Task: estimate the r²SCAN result for orthorhombic Rb2LiAsO4 (Cmc21).
Answer: calculated density 3.93 g/cc, energy relative to competing phases -8 meV/atom and atomization energy per atom 4.11 eV/atom

Task: estimate the the RPA on formation and cohesion (on r²SCAN's orbitals) result for Sb2SiTe4 (R-3m).
Answer: atomisation energy per atom within the random phase approximation (RPA) 2.69 eV/atom and formation energy from exact exchange plus RPA correlation (EXX+RPA) 0.00 eV/atom

Task: estimate the r²SCAN result for orthorhombic SrGd2O4 (Pnma).
Answer: calculated density 7.30 g/cc, energy relative to competing phases -1 meV/atom and atomization energy per atom 6.53 eV/atom

Task: estimate the r²SCAN result for the (510) surface plane of monoclinic Ni7Pd3 (C2/m).
Answer: work function 4.73 eV

Q: What does HSE give for Rb2MoS4 (Pnma)?
A: The theoretical direct band gap is 2.29 eV.

Q: What does r²SCAN give for the (101) surface plane of L10 FePt (P4/mmm)?
A: The work function is 4.74 eV.

Q: What does r²SCAN+U+rVV10 give for 2H-CuAlO2 (P63/mmc)?
A: The ΔEf is -2.38 eV/atom.

Q: What does r²SCAN give for monoclinic Fe5Pd7 (C2/m)?
A: The total magnetic moment per atom is 1.48 Bohr magnetons per atom.

As measured, BaYFe2O5 (phase not stated) has a Néel temperature of 430 K (approximate).
Task: estimate the HSE06 fit to orders, Monte Carlo result for orthorhombic BaYFe2O5 (Pmma) (remark: classical, and 553 K with the quantum factor).
Answer: Néel point from a fit to magnetic orders with the HSE06 hybrid functional 384 K

Task: estimate the r²SCAN+U result for the (01-15) surface plane of rhombohedral SrNi4O8 (R-3m).
Answer: γ_surf 0.87 J/m²

Task: estimate the r²SCAN result for orthorhombic KGaH4 (Pnma).
Answer: shear modulus 7 GPa and Young's modulus E 19 GPa

Q: What does r²SCAN give for rhombohedral CuFeO3 (R-3)?
A: The total magnetic moment per atom is 0.60 Bohr magnetons per atom.

Q: What does r²SCAN give for the (111) surface plane of monoclinic V7W2Mo2 (C2/m)?
A: The γ_surf is 2.99 J/m².

In the lab, Na2Se (Fm-3m) shows a cohesive energy of 2.72 eV per atom (heats of formation).
Task: estimate the diffusion Monte Carlo on cohesion (with LDA's fixed nodes) result for antifluorite Na2Se.
Answer: atomisation energy per atom calculated with diffusion QMC 2.87 eV/atom

Task: estimate the a fit to the RPA's screening (on r²SCAN's bands) result for monoclinic P (C2/m).
Answer: range-separation parameter of the model dielectric function 1.21 Å⁻¹

Q: What does the RPA on formation and cohesion (on r²SCAN's orbitals) give for CaBeAsF (P4/nmm)?
A: The atomisation energy per atom within the random phase approximation (RPA) is 4.11 eV/atom.

In the lab, NbC (Fm-3m) shows a density of 7.8 g/cm³ (fcc, pyrolytic deposit) and a cohesive energy of 8.16 eV per atom (NaCl type).
Q: What does r²SCAN give for rock-salt NbC (Fm-3m)?
A: The calculated density is 7.74 g/cc, the energy relative to competing phases is 7 meV/atom, the atomization energy per atom is 7.66 eV/atom and the Fermi-level density of states is 0.35 per eV per atom.

Task: estimate the r²SCAN result for orthorhombic CaPbTi2O6 (Pmn21).
Answer: total magnetic moment per atom 0.00 Bohr magnetons per atom

Task: estimate the r²SCAN+U+rVV10 result for rhombohedral GdCuO2 (R-3m).
Answer: volume per atom 15.9 A^3/atom

Q: What does r²SCAN give for the (010) surface plane of monoclinic Ba2SnS4 (P21/c)?
A: The γ_surf is 0.34 J/m².

Task: estimate the PBEsol+DMFT at 600 K with a fixed double counting, paramagnetic result for cubic MnPt7 (Fm-3m).
Answer: energy gap from paramagnetic DMFT 0.0 eV, largest equal-time local moment along one axis in DMFT 4.25 μ_B and long-time local moment from DMFT 4.18 μ_B

Task: estimate the HSE result for triclinic Y2CuGe4O12 (P-1).
Answer: volume per atom 13.3 A^3/atom

Task: estimate the r²SCAN+rVV10 result for the (001) surface plane of tetragonal Sr2Ca2P2O (I4/mmm).
Answer: valence band maximum below the vacuum level 2.95 eV

Task: estimate the revTPSS result for Cu3Al (Pmmn).
Answer: calculated density 7.58 g/cc and Fermi-level density of states 0.33 per eV per atom

Q: What does r²SCAN give for rhombohedral Na2SiTeO6 (R3)?
A: The ΔEf is -1.97 eV/atom.

Task: estimate the r²SCAN+rVV10 result for the (010) surface plane of orthorhombic RaBiO2I (Cmcm) (remark: may be polar).
Answer: γ_surf 1.03 J/m²

Task: estimate the r²SCAN+rVV10 result for SrGeSe2 (Cc).
Answer: K0 29 GPa

Q: What does r²SCAN+rVV10 give for the (101) surface of defect chalcopyrite CdGa2Te4 (I-4)?
A: The γ_surf is 0.48 J/m².

Measurements on Fe2O3 (R-3c) find a volume of 10.06 Å³/atom (diffraction).
Q: What does r²SCAN+U give for alpha-Fe2O3 (R-3c)?
A: The volume per atom is 10.1 A^3/atom.

Q: What does r²SCAN give for orthorhombic MgCd2Se3 (Imm2)?
A: The ΔEf is -1.00 eV/atom.

Q: What does r²SCAN give for tetragonal Ba3Ta5O15 (P4/mbm)?
A: The ΔEf is -3.27 eV/atom.

Q: What does r²SCAN give for the (102) surface plane of tetragonal Na2Zn2O3 (P43212)?
A: The γ_surf is 0.90 J/m².